OY<sub>3</sub>Zr in Pm-3m, No. 221 by PBEsol (remark: without LO-TO splitting) → top optical phonon 325 cm⁻¹
SnCdZnO3 in P-3m1 by r²SCAN (remark: without LO-TO splitting) → top optical phonon 462 cm⁻¹
Au<sub>2</sub>S<sub>2</sub>SeSn in Cmc2<sub>1</sub>, No. 36 by r²SCAN (remark: without LO-TO splitting) → top optical phonon 374 cm⁻¹
CaAuLi in Imm2, at 1.5 GPa by HSE06 (remark: without LO-TO splitting) → top optical phonon 375 cm⁻¹
GaIr<sub>2</sub>Sc in Fm-3m, No. 225 by SevenNet-l3i5 (machine-learned potential) (remark: without LO-TO splitting) → top optical phonon 226 cm⁻¹
CuF3 in R-3c, -2.4% biaxial strain in the (10-10) plane by PBEsol (remark: without LO-TO splitting) → top optical phonon 580 cm⁻¹
BaBiHHg in P4/nmm, No. 129 by r²SCAN (remark: without LO-TO splitting) → top optical phonon 655 cm⁻¹
Au<sub>2</sub>NbV in P4/mmm, No. 123, -1.5% (110) biaxial strain by optPBE-vdW (remark: without LO-TO splitting) → top optical phonon 197 cm⁻¹
wurtzite BeO in P63mc, +2% biaxial strain in the (10-10) plane by PBEsol (remark: without LO-TO splitting) → top optical phonon 852 cm⁻¹ [experiment: unstrained BeO (bromellite, P63mc): highest zone-centre phonon = 1097 cm⁻¹ (Raman)]
Ir<sub>3</sub>MgTi<sub>2</sub> in P4/mmm, No. 123 by r²SCAN (remark: without LO-TO splitting) → top optical phonon 339 cm⁻¹
MgNaO<sub>2</sub>Rb in C2/c, No. 15, -1.5% (001) biaxial strain by PBEsol (remark: without LO-TO splitting) → top optical phonon 573 cm⁻¹
Br<sub>2</sub>ClY in C2/m, No. 12, +2.25% (001) biaxial strain by r2SCAN+D3(BJ) (remark: without LO-TO splitting) → top optical phonon 258 cm⁻¹
B<sub>3</sub>Ca<sub>4</sub>LaO<sub>10</sub> in Cm, No. 8, 7.5 GPa by r²SCAN (remark: without LO-TO splitting) → top optical phonon 1379 cm⁻¹
CoMn in Pmma, No. 51 by HSE12 (remark: without LO-TO splitting) → top optical phonon 323 cm⁻¹
CdHgSe<sub>8</sub>Zn<sub>6</sub> in P3m1, No. 156 by PBEsol (remark: without LO-TO splitting) → top optical phonon 240 cm⁻¹
HfIrRuSi<sub>2</sub> in I-4m2, No. 119 by r²SCAN (remark: without LO-TO splitting) → top optical phonon 557 cm⁻¹
CaPd2AsP3 in Imm2, +2.4% biaxial strain in the (001) plane, other dimensions held by PET-OMat-S (machine-learned potential) (remark: without LO-TO splitting) → top optical phonon 414 cm⁻¹
BS<sub>3</sub>Y in C2/m, No. 12, +0.75% (001) biaxial strain by PBEsol (remark: without LO-TO splitting) → top optical phonon 681 cm⁻¹
TiMo2Si2C5 in R3m, +2% biaxial strain in the (0001) plane by r²SCAN (remark: without LO-TO splitting) → top optical phonon 778 cm⁻¹
AgH<sub>6</sub>K<sub>2</sub>Rh in P-3m1, No. 164 by HISS (remark: without LO-TO splitting) → top optical phonon 1891 cm⁻¹
HfN<sub>6</sub>TaZr<sub>4</sub> in P3m1, No. 156 by PBEsol (remark: without LO-TO splitting) → top optical phonon 662 cm⁻¹
BeS<sub>3</sub>Zn<sub>2</sub> in Imm2, No. 44, 6 GPa by LDA (remark: without LO-TO splitting) → top optical phonon 612 cm⁻¹
1T-S<sub>2</sub>V, shear strain of +1.12% between the [11-20] and [0001] directions by r2SCAN+D3(BJ) (remark: without LO-TO splitting) → top optical phonon 397 cm⁻¹ [experiment: unstrained S2V (P-3m1): highest zone-centre phonon = 390 cm⁻¹ (powder, 5 K, far-infrared absorption in a CsI pellet)]
Fe2CrCSn in P4/mmm, -1.5% uniaxial strain along [001] by HSE06 (remark: doubtful; without LO-TO splitting) → top optical phonon 582 cm⁻¹